First-principles data

Cu3Ni (No. 166), (0001)-plane biaxial strain: -1%
functional: MEAM (force field)
energy relative to the unstrained cell: 2.362 meV/atom
mean in-plane stress, positive in tension: -3.380 GPa

LuTiSeO6 (P312)
functional: revPBE
calculated band gap: 0.00 eV

NbTa2Se2Te4 (No. 8), +1.5% [001] uniaxial strain
functional: PBE+D3(BJ)
volume: 23.7 Å³/atom

B2 RuAl (Pm-3m)
functional: DFT-r2SCAN
volume: 13.3 Å³/atom
experiment: volume 13.39 Å³/atom (diffraction)

rock salt InN (No. 225), at the lattice parameters of ScN
functional: revPBE
calculated smallest direct gap: 1.648 eV
experiment: unstrained InN (P63mc): band gap 0.7 eV (approximate)

Ga2InP3 (No. 156), (0001)-plane biaxial strain: +1%
functional: DFT-PBEsol
remark: without LO-TO splitting
highest zone-center phonon: 365 cm-1

cubic Li3Bi (Fm-3m)
functional: r2SCAN+D3(BJ)
bulk modulus: 32 GPa

SnTiCo (No. 194), (10-10)-plane biaxial strain: +1%
functional: DFT-PBE
volume: 15.9 Å³/atom
experiment: unstrained SnTiCo (F-43m): volume 17.97 Å³/atom (diffraction)

ZnO (F-43m)
functional: SevenNet-0 (machine-learned potential)
bulk modulus: 129 GPa
experiment: ZnO (wurtzite, P63mc): bulk modulus 144 GPa (single crystal, average computed from measured stiffnesses)

WSTe, sheet
functional: DFT-HSE06
calculated band gap: 1.71 eV

GeTi5C5Sn (No. 8)
functional: MACE-MPA-0 (machine-learned potential)
volume: 11.8 Å³/atom

Hf2GeSiO8 (No. 82), -3% [100] uniaxial strain
functional: DFT-PBEsol
remark: doubtful: the k-points may have missed a band edge, or a crossing of bands
electron effective mass: 1.14 m_e